r2SCAN run on CsAg2TlCl4 [P2/m] finished: computed minimum vertical band gap = 2.731 eV
PET-OMat-S (machine-learned potential) run on K2LiAs [R3m] (remark: doubtful: it relaxed to a cell whose proportions differ from the given one's by over 8%) finished: bulk modulus = 9 GPa
r2SCAN run on Mg5SSeTe3 [R3m], +1.6% strain along [0001], no Poisson relaxation finished: avg. NN distance rNN = 2.640 angstrom, shortest S nearest-neighbour distance = 2.463 angstrom, longest S–neighbour distance in the first coordination sphere = 2.612 angstrom
HSE12s run on hexagonal Fe3Sn finished: computed energy band gap = 0.00 eV
PBEsol run on ZnPbF6 [R-3], +3% uniaxial strain along [1-100], other dimensions held finished: strain energy = 1.550 meV atom⁻¹, tension-positive uniaxial stress = 1.145 GPa
r2SCANh run on Cd2OS [P3m1], at 2 GPa finished: computed energy band gap = 0.48 eV
DD-r2SCANH run on ScNaSSe [R3m] finished: computed energy band gap = 3.01 eV
HSE06 run on AlB2N3 [P63mc], at 8 GPa finished: computed energy band gap = 5.26 eV
PBEsol+SOC run on L12 Mn3Ge [Pm-3m] finished: N(E) within ~0.2 eV of EF = 1.197 states/eV per atom, largest atomic spin magnetic moment = 2.345 Bohr magnetons, maximum on-site orbital magnetic moment (absolute value) = 0.017 Bohr magnetons [experimental value: ordered moment = 0.87 μB (powder, for Mn, saturation magnetisation per Mn)]
Stillinger-Weber (force field) run on HgZn2S3 [R3m] finished: bulk modulus = 86 GPa
r2SCAN+D3(BJ) run on HfPtSSe3 [P3m1], under biaxial strain of +3% in the (0001) plane finished: strain energy = 20.91 meV atom⁻¹, half-trace of the in-plane stress tensor (compression negative) = 4.732 GPa
BLYP run on Ba2CoAgC [P4/mmm] finished: lowest zone-centre optic mode frequency (negative when imaginary) = 38.81 cm⁻¹
r2SCAN run on PdPtF6 [R-3], +0.5% uniaxial deformation along [0001] finished: cell volume per atom = 13.2 Å³ per atom [experimental value: unstrained PdPtF6 (R-3): volume = 13.11 Å³/atom (diffraction)]
PBEsol run on high-temperature tetragonal niobyl phosphate finished: ⟨ε∞⟩ = 4.166, orientationally averaged refractive index in the long-wavelength limit = 2.041, optical birefringence (extraordinary minus ordinary) = -0.036
r2SCAN run on Cd4SnSe5 [I4/mmm] (remark: without LO-TO splitting) finished: top zone-centre optical mode = 165 cm⁻¹
r2SCAN run on caesium hexafluoroosmate(V) [R-3m] (remark: doubtful) finished: me* = 5.71 m_e
r2SCAN run on Be2SnSiP4 [I-4] finished: a-axis lattice constant = 5.260 angstrom, c = 10.54 angstrom, mass density = 3.288 g/cm3, avg. NN distance rNN = 2.230 angstrom
PET-OMat-S (machine-learned potential) run on NaLi2SbBr6 [R-3] finished: enthalpy of formation = -1.31 eV atom⁻¹
PBEsol run on InGa2AlSb4 [P-42m], +2% biaxial strain in the (001) plane, other dimensions held finished: strain energy = 7.256 meV atom⁻¹, half-trace of the in-plane stress tensor (compression negative) = 1.889 GPa
HSE06 run on Cd2OTe [I-42d] finished: computed energy band gap = 0.48 eV
r2SCAN run on dicalcium cuprate [Immm], under biaxial strain of -2% in the (100) plane finished: cell volume per atom = 12.0 Å³ per atom [experimental value: unstrained Ca2CuO3 (Immm): volume = 12.56 Å³/atom (diffraction)]
HISS+SOC run on Hf4ZnAlC2 [P-6m2] finished: computed energy band gap = 0.00 eV
SCAN+rVV10 run on GaAlNP [P3m1], +4.5% uniaxial deformation along [0001] finished: strain energy = 25.20 meV atom⁻¹, tension-positive uniaxial stress = 11.04 GPa
PBEsol run on Ag3Co [I4/mmm] (remark: not the ground state) finished: elastic stiffness constant C12 = 112.4 GPa, elastic stiffness constant C13 = 115.9 GPa, elastic stiffness constant C33 = 162.5 GPa, elastic stiffness constant C44 = 62.99 GPa, largest atomic spin magnetic moment = 1.740 Bohr magnetons, Poisson's ratio from the Hill-averaged bulk and shear moduli = 0.357
HSE06 run on K2CrH5 [P4/mmm] (remark: not the ground state) finished: computed energy band gap = 3.41 eV
PBEsol run on RhCuAg4 [Pmmm] finished: enthalpy of formation = 0.17 eV atom⁻¹
r2SCAN+D3(BJ)-ATM run on K2LiScI3Br3 [Cm] (remark: doubtful) finished: harmonic mean of the directional hole effective masses = 1.324 m_e
rSCAN run on K2TiNbO6 [Fm-3m] finished: N(E) within ~0.2 eV of EF = 0.468 states/eV per atom
r2SCAN run on alpha-B [R-3m], +0.75% uniaxial strain along [11-20] finished: mean lateral strain ε_lat = -0.113 %
HSE06 run on β-carborundum finished: computed energy band gap = 2.36 eV [experimental value: band gap = 2.3 eV (β, sphalerite, 298 K)]
r2SCAN run on Ca4PCl5 [C2/m], at the lattice parameters of Ca4PBr5 finished: lowest zone-centre optic mode frequency (negative when imaginary) = 60.36 cm⁻¹, ⟨ε∞⟩ = 3.070, orientationally averaged refractive index in the long-wavelength limit = 1.752
PBEsol run on ordered Zr2Si0.5Sn0.5 [I422] finished: elastic stiffness constant C33 = 241.3 GPa, elastic stiffness constant C44 = 101.5 GPa, directionally averaged bare plasma frequency = 3.248 eV, Drude ħω_p (ab-plane component) = 2.749 eV, unscreened plasma frequency along c = 4.065 eV, directionally averaged resistivity–mean free path product = 20.96 10⁻¹⁶ Ω m²